First-principles data

At the PBEsol level, Ta2Nb4As3Bi3 [Cm] (-1.5% biaxial strain in the (100) plane) shows a density of states within about 0.4 eV of the Fermi energy of 0.409 states/eV per atom, an E(ε) − E(0) of 7.030 meV atom⁻¹ and a mean biaxial stress (tension positive) of -3.735 GPa.
According to LDA, trigonal Co9FePt2 [P3m1] has a density of states within about 0.4 eV of the Fermi energy of 1.160 states/eV per atom, a DOS spin polarization near E_F of -32.46 % and a largest local magnetic moment (spin contribution) of 2.472 μ_B.
At the SCAN+rVV10 level, InBiSe2 [C2/m] shows a density of states within about 0.4 eV of the Fermi energy of 0.067 states/eV per atom.
According to HLE17, trigonal Co3Ti2Zn [P-3m1] (at the lattice parameters of Mn2Co3Zn) has a density of states within about 0.4 eV of the Fermi energy of 0.876 states/eV per atom.
At the r2SCAN+D3(BJ) level, cubic Au2F4Li [Fd-3m] shows a density of states within about 0.4 eV of the Fermi energy of 1.366 states/eV per atom.
According to vdW-DF-cx, monoclinic Nb3Ta8 [C2/m] has a density of states within about 0.4 eV of the Fermi energy of 1.360 states/eV per atom.
At the r²SCAN level, Ti2FeNi9 [P4/mmm] shows a density of states within about 0.4 eV of the Fermi energy of 0.419 states/eV per atom, a DOS spin polarization near E_F of -42.91 % and a largest local magnetic moment (spin contribution) of 3.336 μ_B.
According to PBEsol, Ti7W5 [Cmmm] (-3% biaxial strain in the (001) plane) has a density of states within about 0.4 eV of the Fermi energy of 1.368 states/eV per atom, an E(ε) − E(0) of 26.77 meV atom⁻¹ and a mean biaxial stress (tension positive) of -8.580 GPa.
At the PBEsol level, trigonal Al2Co8MoNb [P3m1] shows a density of states within about 0.4 eV of the Fermi energy of 1.312 states/eV per atom, a DOS spin polarization near E_F of -7.19 %, a VRH shear modulus G of 92.98 GPa, a polycrystalline Young's modulus (Hill) of 246.8 GPa, a c11 of 403.2 GPa and a c12 of 169.2 GPa.
According to HSE12s, Nb3VCr2Co2 [Fmm2] has a density of states within about 0.4 eV of the Fermi energy of 0.621 states/eV per atom.
At the HSE06 level, La2Y3PdPt [P-1] shows a density of states within about 0.4 eV of the Fermi energy of 0.914 states/eV per atom.
At the MS-PBEl level, hexagonal CCo3CuLu [P6/mmm] shows a density of states within about 0.4 eV of the Fermi energy of 0.768 states/eV per atom.
At the BEEF-vdW level, tetragonal Co2FeSi [P4/mmm] shows a density of states within about 0.4 eV of the Fermi energy of 0.680 states/eV per atom, a DOS spin polarization near E_F of -40.38 %, a largest local magnetic moment (spin contribution) of 2.771 μ_B and an energy relative to the ordered Fm-3m structure of 73.13 meV atom⁻¹. In the lab, Co2FeSi (L2_1 full Heusler, Fm-3m) shows an ordered moment of 2.6 μB (for Fe, 300 K, XMCD at L2).
At the r2SCAN+SOC level, tetragonal Ni9Sb2Zn [P4/mmm] shows a density of states within about 0.4 eV of the Fermi energy of 0.596 states/eV per atom, a largest local magnetic moment (spin contribution) of 0.490 μ_B and a largest absolute orbital contribution to an atom's magnetic moment of 0.029 μ_B.
At the r²SCAN level, Ru4FeAl3 [P4/mmm] (-2.25% uniaxial strain along [001], other dimensions held) shows a density of states within about 0.4 eV of the Fermi energy of 0.610 states/eV per atom, a largest local magnetic moment (spin contribution) of 2.768 μ_B, an E(ε) − E(0) of 8.569 meV atom⁻¹ and an applied uniaxial stress (σ > 0 for tension) of -8.966 GPa.
According to PBEsol, monoclinic Hf5In2Rh8Ti [P2/m] ((100) plane strained biaxially by +2.4%) has a density of states within about 0.4 eV of the Fermi energy of 0.679 states/eV per atom, an E(ε) − E(0) of 14.27 meV atom⁻¹ and a mean biaxial stress (tension positive) of 5.543 GPa.